With DFT (r2SCAN), we obtain for ZrGeO4 (space group I41/amd) an enthalpy of formation of -2.83 eV atom⁻¹. With hybrid DFT (HSE06), we obtain for Rb₂KCu₃AsP (space group #160) a unit cell dimension a of 6.034 Å, a unit cell dimension c of 20.37 Å, a ρ of 3.930 g cm⁻³, a nearest-neighbor distance averaged over all atoms of 2.746 Å and a mean bond length at the Rb site for 14-fold coordination of 3.597 Å. With rev-vdW-DF2, we obtain for Hf₂ZrSnS₇Te (space group #6) (superlattice period 2 + 2) a density of states within about 0.4 eV of the Fermi energy of 0.125 states/eV per atom. With SevenNet-0 (machine-learned potential), we obtain for Eu₂Ir₃Pt (space group #166) an enthalpy of formation of -0.61 eV atom⁻¹. Calculations on MoWPt₄ (space group #59) (superlattice period 2 + 2) with PET-MAD-S 1.6 (machine-learned potential) yield a G_VRH of 134.3 GPa, a VRH-averaged elastic modulus E of 343.1 GPa, an isotropic Poisson ratio (VRH) of 0.278, a longitudinal wave speed c_L in a polycrystal of 4.749 km/s, a polycrystalline transverse sound velocity of 2.635 km/s and a Debye temperature (elastic) of 353.0 K. Calculations on Ti₂As (space group #139) with DFT-PBEsol yield an average volume per atom of 15.5 Å^3/atom. With hybrid DFT (HSE06), we obtain for YZrCo₂Al (space group #44) a density of states within about 0.4 eV of the Fermi energy of 0.578 states/eV per atom. Calculations on RbKO2 (space group Aem2) (1 + 1 superlattice) with PBE0 yield a theoretical band gap E_g of 4.65 eV. With PET-OMAD-S (machine-learned potential), we obtain for Au2AgIn (space group Pmmn) a G_VRH of 22.58 GPa, a VRH-averaged elastic modulus E of 63.50 GPa, an isotropic Poisson ratio (VRH) of 0.406, a longitudinal wave speed c_L in a polycrystal of 3.147 km/s, a polycrystalline transverse sound velocity of 1.253 km/s and a Debye temperature (elastic) of 161.9 K. With hybrid DFT (HSE06), we obtain for LaAuO₂ (space group #13) an enthalpy of formation of -2.25 eV atom⁻¹. Calculations on CeSeCl (space group P4/nmm) with BEEF-vdW yield a total magnetic moment per atom of 0.33 μB per atom. Calculations on HfScGa₄ (space group #51) (superlattice period 2 + 2) with SevenNet-0 (machine-learned potential) yield an average volume per atom of 17.8 Å^3/atom. Calculations on NiPtAl₄ (space group #123) (superlattice period 1 + 1) with EAM (force field) yield an average volume per atom of 16.9 Å^3/atom. With DFT-PBEsol, we obtain for Cs₂LuScTe₄ (space group #166) (superlattice period 1 + 1) an enthalpy of formation of -1.28 eV atom⁻¹. Calculations on Ca₂Cu₂BiSb (space group #115) (superlattice period 2 + 2) with PET-OMAD-S (machine-learned potential) yield an enthalpy of formation of -0.57 eV atom⁻¹. With DFT (r2SCAN), we obtain for D022 VNi₃ a density of states within about 0.4 eV of the Fermi energy of 0.758 states/eV per atom. Calculations on Sc₃Ru₂Fe (space group #123) with DFT (r2SCAN) (remark: doubtful: it includes the strain energy of another functional's geometry) yield an enthalpy of formation of -0.36 eV atom⁻¹. With DFT (r2SCAN), we obtain for NiSi₂ (space group #225) an average volume per atom of 13.0 Å^3/atom. When NiSi2 (Fm-3m) is measured, the volume is 13.17 Å³/atom (diffraction). With MACE-MPA-0 (machine-learned potential), we obtain for TiIrRh (space group #13) (superlattice period 2 + 2) an enthalpy of formation of -0.71 eV atom⁻¹. Calculations on MnCo₂Ge (space group #225) with WC yield a total magnetic moment per atom of 1.25 μB per atom. In the lab, MnCo2Ge (Fm-3m) shows a saturation moment per atom of 1.23 μB (Heusler). Calculations on CsLaCdS₃ (space group #63) with DFT (r2SCAN) (remark: doubtful: two programs disagree under PBEsol) yield a hole eff. mass (directional harmonic avg.) of 1.196 mₑ. Calculations on Mo₂RhCo (space group #139) with DFT (r2SCAN) yield an average volume per atom of 13.6 Å^3/atom. With DFT (LDA), we obtain for SnSb (space group Pmma) (3 + 3 superlattice) an average volume per atom of 27.1 Å^3/atom. Experimentally, SnSb (Fm-3m) has a volume of 28.79 Å³/atom (diffraction). Calculations on Hf₂CrZn (space group #123) with hybrid DFT (HSE06) yield an enthalpy of formation of 0.18 eV atom⁻¹.